ScSnIO6 [P312] / PBEsol (remark: without LO-TO splitting) / highest zone-center phonon 611 cm⁻¹
K2TiCl2I4 [C2/m] / r²SCAN (remark: without LO-TO splitting) / highest zone-center phonon 360 cm⁻¹
ZrPd3Au2 [Cmmm], biaxially strained by +2% in the (001) plane, cell otherwise fixed / PBEsol (remark: without LO-TO splitting) / highest zone-center phonon 185 cm⁻¹
BaPdZnIn [R3m] / LDA (remark: without LO-TO splitting) / highest zone-center phonon 194 cm⁻¹
half-Heusler TaIrSn / PET-OMat-S (machine-learned potential) (remark: without LO-TO splitting) / highest zone-center phonon 189 cm⁻¹
TaNi2Si2 [I4/mmm], P = 10 GPa / WC (remark: without LO-TO splitting) / highest zone-center phonon 611 cm⁻¹
Al6N2P2SbAs [P1] / r²SCAN (remark: without LO-TO splitting) / highest zone-center phonon 673 cm⁻¹
TiPtS3Se [P3m1], biaxially strained by +1.6% in the (0001) plane, cell otherwise fixed / r2SCAN+D3(BJ) (remark: without LO-TO splitting) / highest zone-center phonon 344 cm⁻¹
GaAl4P5 [I-4m2], on the lattice of GaAl4As5 / r²SCAN (remark: without LO-TO splitting) / highest zone-center phonon 435 cm⁻¹
rock-salt InAs [Fm-3m], -4.5% uniaxial strain along [110] / HSE06 (remark: without LO-TO splitting) / highest zone-center phonon 130 cm⁻¹; vs measured: unstrained InAs (zincblende, F-43m): highest zone-centre phonon = 217.4 cm⁻¹ (300 K, polarized micro-Raman)
NaAlAsH [P63mc], at 6 GPa / HSE06 (remark: without LO-TO splitting) / highest zone-center phonon 1769 cm⁻¹
PbGe3Si [Imm2], +3% uniaxial strain along [010], other dimensions held / PBEsol (remark: without LO-TO splitting) / highest zone-center phonon 408 cm⁻¹
GaAl3P2As2 [Amm2], P = 6 GPa / r²SCAN (remark: without LO-TO splitting) / highest zone-center phonon 462 cm⁻¹
LuCuSi [P6_3/mmc] / HSE06 (remark: without LO-TO splitting) / highest zone-center phonon 339 cm⁻¹
Y3Ru2Ni [P4/mmm] / HSE06 (remark: without LO-TO splitting) / highest zone-center phonon 222 cm⁻¹
TiSi2Se6 [P-31m] / HISS (remark: without LO-TO splitting) / highest zone-center phonon 374 cm⁻¹
In3Ga2P2Sb3 [C2], +0.8% biaxial strain in the (010) plane / MACE-MPA-0 (machine-learned potential) (remark: without LO-TO splitting) / highest zone-center phonon 318 cm⁻¹
CuHgInTe3 [Cm] / r²SCAN (remark: without LO-TO splitting) / highest zone-center phonon 174 cm⁻¹
NaBaAgVSe4 [I-4] / PET-OMat-S (machine-learned potential) (remark: without LO-TO splitting) / highest zone-center phonon 312 cm⁻¹
CsLi2AsBr6 [R-3] / r²SCAN (remark: without LO-TO splitting) / highest zone-center phonon 284 cm⁻¹
HfZr2N [C2] / PBEsol (remark: without LO-TO splitting) / highest zone-center phonon 521 cm⁻¹
Ca2InSbO6 [C2/m] / Hartree-Fock+SOC (remark: without LO-TO splitting) / highest zone-center phonon 856 cm⁻¹
Fr5HCl4 [I4/m] / PBEsol (remark: without LO-TO splitting) / highest zone-center phonon 441 cm⁻¹
Ni2Ag3 [R-3m] / PBEsol (remark: without LO-TO splitting) / highest zone-center phonon 242 cm⁻¹